First-principles data

PBE+D3(BJ) predicts that rhombohedral ordered In0.5Ga0.5S0.5Se0.5 [R3m] has a calculated VBM–CBM gap of 0.6 eV.
PBE+D3(BJ) predicts that a sheet of SnPtS4 [C2/m] (4 layers) has a calculated VBM–CBM gap of 0.8 eV.
rVV10 predicts that the (010) surface plane of orthorhombic Mg2CdO3 [Immm] (4.4 Å film) has a calculated VBM–CBM gap of 1.7 eV.
Experiment gives Mg0.5Zn0.5O (alloy, P63mc) a band gap of 4.5 eV (film). PBE predicts that the (11-20) surface plane of rhombohedral ordered Mg0.5Zn0.5O [R-3m] (6.0 Å film) has a calculated VBM–CBM gap of 1.1 eV.
PBE0@PBE gives tetragonal BaLaGaO4 [I4mm] a calculated VBM–CBM gap of 5.6 eV.
HSE03 predicts that the (11-20) surface plane of rhombohedral PbSnSSe [R3m] (6.4 Å film) has a calculated VBM–CBM gap of 0.7 eV.
r2SCAN gives monoclinic Ga2AlSbAs2 [C2] a calculated VBM–CBM gap of 1.0 eV.
PBE predicts that the (110) surface of B2 MgAu [Pm-3m] (9.3 Å film) has a calculated VBM–CBM gap of 0.0 eV.
As measured, Hf0.5Ti0.5O2 (orthorhombic, Pbcn) has an optical gap of 3.42 eV (nanostructure, nanocrystalline sputtered film, allowed indirect transition, optical transmission). PBEsol gives tetragonal ordered Hf0.5Ti0.5O2 [P-42_1m] a calculated VBM–CBM gap of 2.4 eV.
PBE gives the (111) surface plane of L12 Au3Ni (9.2 Å film) a calculated VBM–CBM gap of 0.0 eV.
PBEsol predicts that the (11-20) surface plane of trigonal InAl2P2As [P3m1] (4.0 Å film) has a calculated VBM–CBM gap of 2.0 eV.
LDA predicts that a two-dimensional crystal of monoclinic Zr2SnPtS8 [C2/m] (1 layer) has a calculated VBM–CBM gap of 0.8 eV.